First-principles data

Task: estimate the SCAN result for CsNiO$_2$ (Cmcm) (ferromagnetic order).
Answer: maximum local spin moment 0.607 μB

Task: estimate the optB88-vdW+U result for Ca$_2$MnO$_3$ (Immm).
Answer: maximum local spin moment 4.601 μB

Q: What does PBEsol give for MnHfF$_6$ (R$\bar{3}$)?
A: The maximum local spin moment is 4.395 μB.

Task: estimate the PBEsol result for cubic SrVO$_3$ (Pm$\bar{3}$m) (remark: doubtful).
Answer: maximum local spin moment 0.254 μB

Task: estimate the r²SCAN result for CdMnS$_2$ (Cm).
Answer: maximum local spin moment 4.357 μB

Task: estimate the HSE06 result for MnBr3 (R-3) (spins alternating (0001) planes).
Answer: maximum local spin moment 4.059 μB

Task: estimate the r²SCAN result for WV2O6 (C2) (spins alternating (110) planes).
Answer: maximum local spin moment 1.350 μB
When WV2O6 (P42/mnm) is measured, the ordered moment is 0.9 μB (for V, neutron powder diffraction).

Task: estimate the r²SCAN result for CrGeF$_4$ (C2/c) (at 3 gigapascals) (remark: doubtful: two programs disagree under PBEsol).
Answer: maximum local spin moment 3.274 μB

Task: estimate the HSE06 result for MoRuIrO$_6$ (P$\bar{3}$m1) (0% unlike-species pairs, P$\bar{3}$m1 ordering).
Answer: maximum local spin moment 1.815 μB

Task: estimate the HSE06 result for Fe6GeO8 (Fm-3m) (at 6 GPa).
Answer: maximum local spin moment 2.011 μB

Task: estimate the PBE+U result for Ba$_2$LaCr$_3$O$_8$ (P4/mmm).
Answer: maximum local spin moment 2.850 μB

Q: What does SCAN give for SrRuTeO$_6$ (P312) ((0001) in-plane biaxial strain of -2.25%, no out-of-plane cell relaxation)?
A: The maximum local spin moment is 1.488 μB.

Task: estimate the HSE12s result for titanium tritelluride (P4/mmm) (at the lattice parameters of SnTe$_3$).
Answer: maximum local spin moment 1.680 μB

Q: What does MS-PBEl give for BaMnS2O8 (R-3)?
A: The maximum local spin moment is 4.614 μB.

Q: What does WC give for SrMnCl4 (P2/m) (spins parallel)?
A: The maximum local spin moment is 4.383 μB.

Q: What does HSEsol give for W2VTaS8 (Imm2)?
A: The maximum local spin moment is 1.445 μB.

Task: estimate the PBEsol result for In2MnZnF6 (Fm-3m) (-3% uniaxial strain along [110]).
Answer: maximum local spin moment 4.521 μB, MCA energy (positive for easy-axis anisotropy) 0.000 meV atom⁻¹, volumetric magnetocrystalline anisotropy K$_{mc}$ (positive for easy axis, negative for easy plane) -0.003 MJ/m³, μ$_{orb}$ of the most magnetic element 0.000 μB, E(ε) − E(0) 2.907 meV atom⁻¹ and tension-positive uniaxial stress -1.966 GPa

Q: What does HSE06 give for Ce$_2$CN$_2$O$_2$ (P$\bar{3}$m1) (at the lattice parameters of Yb$_2$CN$_2$O$_2$)?
A: The maximum local spin moment is 0.917 μB.

Q: What does r²SCAN give for cubic rubidium nickel fluoride (Pm$\bar{3}$m)?
A: The maximum local spin moment is 1.714 μB.

Q: What does HLE17 give for SnMn$_2$F$_6$ (P$\bar{3}$1m)?
A: The maximum local spin moment is 4.708 μB.

Task: estimate the RS-DDH result for CrGaF$_6$ (R$\bar{3}$) (at the lattice parameters of CrAlF$_6$).
Answer: maximum local spin moment 2.857 μB

Task: estimate the HSE06 result for WV3O8 (Immm).
Answer: maximum local spin moment 1.802 μB

Task: estimate the N12 result for MnIr$_3$Al$_2$ (P$\bar{3}$m1) (uudd state).
Answer: maximum local spin moment 3.374 μB

Q: What does r²SCAN give for Rb3RhO4 (I4/mmm) (-1% uniaxial strain along [100])?
A: The maximum local spin moment is 0.931 μB, the E(ε) − E(0) is 0.468 meV atom⁻¹ and the tension-positive uniaxial stress is -0.691 GPa.

Task: estimate the HSE06 result for TaTi$_2$O$_6$ (P$\bar{3}$1m) (67% unlike-species pairs, P$\bar{3}$1m ordering).
Answer: maximum local spin moment 0.416 μB

Q: What does TASK give for NaMnO2 (P-1)?
A: The maximum local spin moment is 3.793 μB.
Experimentally, it has an ordered moment of 2.92 μB (for Mn, neutron powder diffraction).

Q: What does PBEsol give for plutonium tribromide (P6$_3$/m)?
A: The maximum local spin moment is 5.053 μB.

Q: What does r2SCAN+rVV10 give for FeGe2F6 (P-1)?
A: The maximum local spin moment is 3.716 μB.

Task: estimate the mBEEF result for Co$_2$Pt (Cmcm) (uudd state).
Answer: maximum local spin moment 1.908 μB and total energy relative to the calculation initialised with parallel magnetic moments 106.5 meV per Co atom

Task: estimate the vdW-DF-cx result for NiZrO$_3$ (R$\bar{3}$).
Answer: maximum local spin moment 1.522 μB

Task: estimate the TASK result for Gd$_2$CN$_2$O$_2$ (P$\bar{3}$m1).
Answer: maximum local spin moment 6.747 μB

Task: estimate the SCAN+rVV10 result for TiWAl10 (P312) (+1% biaxial strain in the (0001) plane) (remark: doubtful).
Answer: maximum local spin moment 0.733 μB